Simulation summary

## Ag1 Ru2 Ti1 in I-4m2
PBEsol results
remark: without LO-TO splitting
highest zone-center phonon frequency: 239 cm⁻¹

## Al1 Cu3 O6 Rh2 in C2/m
LDA results
remark: doubtful
hole mass (harmonic mean over directions): 2.184 m_e

## As2 Mg3 in C2/m
PBEsol results
shear modulus (Hill average): 25.81 GPa
Young's modulus (Hill average): 67.23 GPa
highest zone-centre vibration of the computed cell: 343.6 cm⁻¹
Poisson's ratio (Hill average): 0.302
longitudinal speed of sound in a polycrystal: 5.089 km/s
transverse speed of sound in a polycrystal: 2.708 km/s

## cubic K3Bi, external pressure of 1.5 GPa
PBEsol results
remark: doubtful
hole mass (harmonic mean over directions): 0.268 m_e

## WMo in P21/m
PET-OMAD-S (machine-learned potential) results
formation energy: 0.00 eV per atom

## chalcopyrite-type LiPN2, external pressure of 5 GPa
PET-OMat-S (machine-learned potential) results
volume: 9.1 Å³ per atom
expt.: LiPN2 (I-42d) at ambient pressure: volume 9.31 Å³/atom (diffraction)

## PdSiGe in I-4m2
rVV10 results
density of states within about 0.2 eV of the Fermi level: 0.541 states/eV per atom
mean Fermi velocity: 7.077 10⁵ m/s

## P2 Rh2 Sr1 in I4/mmm
PBEsol results
density of states within about 0.2 eV of the Fermi level: 0.584 states/eV per atom
shear modulus (Hill average): 43.44 GPa
Young's modulus (Hill average): 113.2 GPa
elastic constant C11: 200.1 GPa
elastic constant C12: 83.84 GPa
elastic constant C13: 65.68 GPa